r2SCAN predicts that CeRu3B2(11-20) surface (P6/mmm) has a workfunction of 3.99 eV.
r2SCAN gives the (010) surface of Ti3Sn (Cmcm) a workfunction of 4.02 eV.
the study of a defect (r2SCAN+rVV10, against HSE06's band edges) predicts that As on the O site in carbon dioxide phase I has a defect formation enthalpy at mid-gap E_F under the growth conditions most favourable to the defect of 3.65 eV.
r2SCAN gives CuHgTe2(116) surface (I-42d) a surface energy γ of 0.28 J/m2.
r2SCAN gives BaMn2Ge2(001) surface (I4/mmm) (remark: on (001), N next to Ba, H to Ba and Ge) a NH3 dissociation barrier relative to the adsorbed molecule at the r2SCAN level of 1.23 eV, a NH3 dissociation barrier starting from the gas-phase molecule at the r2SCAN level of 0.60 eV and a r2SCAN saddle-point energy for NH3 dissociation of 0.599 eV.
r2SCAN predicts that Hf3MoCu2 (Cmmm) has a net spin moment of 0.00 μB/atom.
r2SCANh gives Ba16FeSc7Mo8O48 (I4/mmm) (remark: the magnetic order is undecided) a net spin moment of 0.14 μB/atom.
r2SCAN+rVV10 gives CuIn3Sb2Te2 (Cmm2) an average volume per atom of 32.4 Å^3/atom.
r2SCAN, with the LDA for the positron predicts that InGa2N3 (Cmc2_1) has a bulk positron lifetime of 158 ps.
r2SCAN gives TmPt3 (Pm-3m) a theoretical density of 18.77 g/cm³, a decomposition energy (negative if stable) of -144 meV atom⁻¹ and a density of states at the Fermi level of 0.72 per eV per atom.
HSE06 gives indium monosulfide (P6_3/mmc) a calculated E_gap of 1.69 eV. In experiments on InS (orthorhombic, Pnnm), the band gap is 1.9 eV.
r2SCAN+rVV10 predicts that Sc5Ga2Sb(112) surface (Cmcm) has a workfunction of 3.78 eV.
r2SCAN predicts that LaY7O12 (C2/c) has an E_form of -3.83 eV/atom.
r2SCAN gives interstitial Al in MnP-type NiSi (Pnma) (remark: with one Ni atom pushed out of its site, with the framework broken) a single-atom aluminum binding energy in the host of -1.96 eV.
GW (G₀W₀@r2SCAN) predicts that Lu2Mo4O15 (P2_1/c) (start: r²SCAN) has a calculated E_gap of 5.89 eV.
r2SCAN+rVV10 gives MoSbOF9 (P2_1/c) an average volume per atom of 14.1 Å^3/atom. Experimentally, it has a volume of 15.52 Å³/atom (diffraction).
r2SCAN gives Zr4CuGe(201) surface (P4/mcc) a surface energy γ of 1.93 J/m2.
r2SCAN predicts that cubic Co2NbSn has a net spin moment of 0.75 μB/atom. As measured, Co2NbSn (Fm-3m) has a saturation moment per atom of 0.172 μB.
r2SCAN+rVV10 gives La3SiBr3 (Pm-3m) an elongation of the equilibrium crystal habit of 1, a flatness of the Wulff polyhedron of 1, a weighted surface energy of the Wulff shape of 0.571 J/m2 and a formation energy ΔE_f for a 5 nm crystallite of -1.482 eV/atom.
the study of a defect in HSE06 (with r2SCAN's lattice and size correction) gives a F interstitial defect in wurtzite gallium nitride (P6_3mc) a donor level below the CBM (HSE06) of 2.52 eV, an acceptor transition level of the defect above the valence band maximum (HSE06) of 0.68 eV and a deepest defect transition level measured from the nearer of the VBM and CBM (HSE06) of 0.68 eV.
r2SCAN+rVV10 gives BaAu2Zn2 (P4/nmm) an average volume per atom of 22.2 Å^3/atom.
r2SCANh predicts that Ca7Sn16TaO32 (P1) has a calculated E_gap of 1.51 eV.
HSE06 predicts that hexagonal lanthanum oxide has an average volume per atom of 16.3 Å^3/atom. In the lab, La2O3 (Ia-3) shows a volume of 18.62 Å³/atom (diffraction).
r2SCAN predicts that GaAsO2 (P6_3/mmc) has an average volume per atom of 12.0 Å^3/atom.